Calculated properties

| Formula | Symmetry | Case | Functional | Remark | Result | experiment |
|---|---|---|---|---|---|---|
| SrMn₂Sb₂ | P-3m1 | - | TM | - | maximum atom-resolved spin moment 4.054 μB | - |
| ordered Mg₀.₂₅Zn₀.₇₅O | Pmc2₁ | N atom occupying an O lattice site (N_{O}) (site 1 of 4), 6.25% N | r2SCAN+D3(BJ)-ATM | - | calculated largest spacing between adjacent energy levels near the Fermi level 0.702 eV; calculated gap between the highest occupied and lowest unoccupied levels 0.615 eV | Mg0.25Zn0.75O (alloy, P63mc): band gap = 3.83 eV (film, optical absorption) |
| Sr₂SnO₄ (strontium orthostannate) | P4₂/ncm | Na atom occupying a Sn lattice site (Na_{Sn}), 1 in 4 | optB88-vdW | - | total spin moment m_s of the cell 3 μB; maximum atom-resolved spin moment 0.658 μB | - |
| Ta₄WCr(110) surface | P4/mmm | 4.5 Å film | r²SCAN | - | surface energy 2.82 J m⁻² | - |
| Cd₂Sn₃ZnO₆ | Cm | neutral O-site vacancy (V_{O}) (next to 1 Cd, 2 Sn and 1 Zn), 24-atom cell | HSE06+D3(BJ) | - | calculated largest spacing between adjacent energy levels near the Fermi level 1.512 eV; calculated gap between the highest occupied and lowest unoccupied levels 1.512 eV | - |
| kesterite Cu2ZnGeS4 | I-4 | Ni substituting for Cu (site 2 of 2), 25% Ni | PBEsol+U | - | total spin moment m_s of the cell 1 μB; maximum atom-resolved spin moment 0.946 μB | - |
| Ca₂NiTe₄O₁₀Cl₂ | P-1 | - | r²SCAN | - | calculated largest spacing between adjacent energy levels near the Fermi level 2.399 eV; calculated gap between the highest occupied and lowest unoccupied levels 2.399 eV | - |
| HfPd₂P₂(11-20) surface | P-3m1 | 7.8 Å film | r²SCAN | - | work function 4.76 eV | - |
| MgTiPd | P4/nmm | Ta atom occupying a Ti lattice site (Ta_{Ti}), 1 in 8 | r2SCAN+D3(BJ) | - | ΔE_sub 0.35 eV | - |
| MnBiO₄(010) surface | Cmmm | 13.5 Å film | HSE | - | mean density of states in a window of roughly ±0.2 eV centred on E_F 0.100 states/eV per atom; spin polarisation in the vicinity of the Fermi level 100 %; maximum atom-resolved spin moment 3.297 μB | - |
| wurtzite cadmium oxide(11-20) surface | - | 3.6 Å film | HSEsol | - | calculated band-gap energy 2.53 eV | bulk CdO (Fm-3m): optical gap = 2.1 eV (mostly optical values, may exceed electronic gap) |
| Pd₄Co₃NiGe₄ | I-42m | - | r²SCAN | - | mean density of states in a window of roughly ±0.4 eV centred on E_F 0.560 states/eV per atom; spin polarisation in the vicinity of the Fermi level -54.84 %; maximum atom-resolved spin moment 1.268 μB; alloy formation enthalpy from the P4/nmm parent compounds PdNiGe and PdCoGe 2.539 meV per atom | - |
| In3Ga3PAs5 | R3 | - | GGA-PBEsol | - | E_form -0.22 eV/atom | - |
| Ti₂TaRu₆Al₃ | P-3m1 | neutral Ti-site vacancy (V_{Ti}), 36-atom cell | r2SCAN+D3(BJ) | - | mean density of states in a window of roughly ±0.4 eV centred on E_F 0.629 states/eV per atom | - |
| SnO₂ (tin dioxide) | Fd-3m | (001) face, 4.5 Å film | DFT-LDA | doubtful: it includes the strain energy of another functional's geometry | surface energy 1.16 J m⁻² | - |
| RbAuTe | P6₃/mmc | - | TPSS | - | calculated gap between the highest occupied and lowest unoccupied levels 0.000 eV | - |
| VTeSe₄ | P-1 | 2D sheet, 2 layers | r2SCAN+D3(BJ) | - | average nearest-neighbor distance ⟨d_NN⟩ 2.529 Å; geometric thickness (center to center of the outermost atoms) 9.622 Å; average layer-to-layer distance 5.725 Å | - |
| BaAg₂Bi₂ | P-1 | In atom occupying an Ag lattice site (In_{Ag}) (6-fold site), 1 in 12 | r²SCAN | - | ΔE_sub -0.19 eV | - |
| GeSi11 | C222 | neutral Si vacancy (site 1 of 5), 24-atom cell, Ge-rich | HSE | doubtful: it includes the strain energy of another functional's geometry | ΔE_f 4.02 eV | - |
| UPtIn | P-62m | - | GGA-PBEsol | - | E_form -0.36 eV/atom | - |
| YCoSb₂(100) surface | P4/nmm | 8.5 Å film | PBEsol+SOC | - | magnetization M 0.09 Bohr magnetons per atom | - |
| Mg2RhAl3 | P63/mmc | neutral Mg vacancy, 36-atom cell, from the pure elements | DFT-LDA | doubtful: it includes the strain energy of another functional's geometry | ΔE_f 1.78 eV | - |
| VCoSi | R-3m | - | HISS | - | calculated direct gap E_g,dir 1.243 eV; m_h* (harmonic average over directions) 0.791 m_e | - |
| SrYPt2P2 | P-3m1 | (11-20) surface, 8.2 Å film | HISS | - | calculated band-gap energy 0.00 eV | - |
| In2Ga3PSb4 | Cm | neutral Sb vacancy (next to 3 Ga and 1 In), 30-atom cell | r2SCANh | - | maximum atom-resolved spin moment 0.085 μB | - |
| Mn5Si3-type Y₅Si₃ | - | - | HSE12s | - | mean density of states in a window of roughly ±0.4 eV centred on E_F 0.474 states/eV per atom | - |
| WTe₂ (tungsten ditelluride) | - | Se atom occupying a Te lattice site (Se_{Te}) in a sheet, 7.14% Se | HISS+SOC | doubtful | VBM depth below vacuum 4.77 eV | - |
| ZrNi₅Al₄ | P4/mmm | - | EAM (force field) | - | C44 60.97 GPa; ν_H 0.395 | - |
| La₃Al₃Si(010) surface | Imm2 | 8.8 Å film | GGA-PBEsol | - | calculated band-gap energy 0.00 eV | - |
| BaAu₂AlSn | P4/nmm | - | MACE-MPA-0 (machine-learned potential) | - | V/N 25.3 Å³/atom | - |
| paramelaconite (Cu₄O₃) | - | P atom occupying an O lattice site (P_{O}) (site 1 of 2), 1 in 12 | SevenNet-0 (machine-learned potential) | - | ΔE_sub 2.55 eV | - |
| MnFe₉Co₂ | P4/mmm | neutral Mn antisite on the Fe site (Mn_{Fe}) (site 4 of 4), 24-atom cell, from the pure elements | SevenNet-0 (machine-learned potential) | - | ΔE_f 0.10 eV | - |